DFT results

- AlBN2 in P3m1, (0001)-plane biaxial strain: +1.5%, cell clamped out of plane: PBEsol calculated Eg^dir 4.766 eV
- MnFeCo2Pt6 in P2_1/m: SevenNet-l3i5 (machine-learned potential) (remark: not the ground state) E_f -0.19 eV per atom
- Sr2ZrPdO6 in Fm-3m: MACE-MPA-0 (machine-learned potential) (remark: without LO-TO splitting) highest phonon wavenumber at q = 0 (without LO–TO splitting) 707 1/cm
- PbAl2ZrO6 in R32: PBEsol electron band mass 1.31 m_0
- hafnium silicon selenide in P4/nmm, ε_biax = +2% in the (100) plane: PBEsol volume 18.0 A^3/atom; vs experiment: unstrained HfSiSe (P4/nmm): volume = 18.27 Å³/atom (diffraction)
- Sn3Mg2Se2Te3 in Immm: HSE06 a 4.210 Å, b-axis lattice constant 6.194 Å, cell length c 21.38 Å, calculated density 5.632 g/cm^3, avg. NN distance rNN 2.903 Å, minimum distance from Te to its nearest neighbors 2.994 Å
- La2Cu4GeSb3 in P-4m2: revTPSS (remark: doubtful: it includes the strain energy of another functional's geometry) E_f -0.57 eV per atom
- Nb2Mn3Au in P6_3/mmc: HSE06 volume 14.0 A^3/atom
- vanadium dioxide in P2_1/c: PBEsol average DOS within approximately ±0.4 eV of the Fermi level 0.428 states/eV per atom, spin polarisation of the electronic states near the Fermi level 84.11 %, highest spin moment of any atom 1.030 Bohr magnetons
- Fe2Pd2Ni5 in C2/m: SevenNet-l3i5 (machine-learned potential) volume 12.2 A^3/atom
- Fe2MnNi in Fm-3m: WC net magnetization 2.04 μB per atom
- Ta3V3N10 in Amm2, ε_biax = +0.5% in the (001) plane: r2SCAN hole effective mass (harmonic mean over directions) 0.480 m_0, strain energy 0.535 meV atom⁻¹, average in-plane stress (tensile positive) 1.743 GPa
- MnGe4Te5 in I4: LDA (remark: not the ground state) net magnetization 0.50 μB per atom
- FeCuC5N6O in I4mm, ε_biax = -0.8% in the (110) plane: MACE-MPA-0 (machine-learned potential) strain energy 0.461 meV atom⁻¹, average in-plane stress (tensile positive) -0.466 GPa
- Sr4AsBr5 in C2/m: r2SCAN E_f -2.29 eV per atom
- Sr2TaNO3 in Immm, ε_biax = -1.5% in the (001) plane: HSE06 longest N bond length in the first coordination shell 1.996 Å, out-of-plane strain normal to (001) 0.944 %